Calculated properties

In2MnTeO8(100) surface (space group Cmmm), 9.9 Å thick film | HISS | calculated energy gap: 0.0 eV
alpha-sodium monouranate(100) surface, 5.7 Å thick film | HISS+SOC (remark: doubtful: the k-points may have missed a band edge, or a crossing of bands) | calculated energy gap: 4.7 eV
HfZrMoZn (space group P4mm) | PBEsol | bulk elastic modulus: 132 GPa
RbKCdO2 (space group I4mm) | PBEsol | ΔHf: -1.1 eV/atom
NiAs-type titanium monoselenide (space group P63/mmc), Y_{Ti} defect, 1/18 substitution | LDA | mean density of states in a window of roughly ±0.4 eV centred on EF: 0.756 states/eV per atom
CdO (space group P63/mmc) | HSE06 | V/N: 15 Å³/atom; vs experimental value: CdO (Fm-3m): volume 12.95 Å³/atom (diffraction)
CaFePN (space group P4/nmm) | HSE06 | calculated energy gap: 0.0 eV
HNiOF (space group R3m), Pd_{Ni} defect, 1/7 substitution | HSE06 (remark: doubtful: it includes the strain energy of another functional's geometry) | substitution energy E_sub: 3.2 eV
Sn5Se4 (space group P21/c), (010) surface, 8.5 Å film | LDA (remark: doubtful: it includes the strain energy of another functional's geometry) | γ_surf: 0.5 J/m2
SrO, (10-11) film, about 15 Å thick, with S for the outermost O | LDA | EA: 5.3 eV
wurtzite MgTe (space group P63mc), Ir substituting for Mg, 2.78% Ir | PBEsol | calculated energy gap between occupied and unoccupied states: 0.394 eV
Cs2KLi3Se3O12 (space group Imm2) | r²SCAN+D3(BJ)-ATM | electron effective mass m*: 0.63 m_e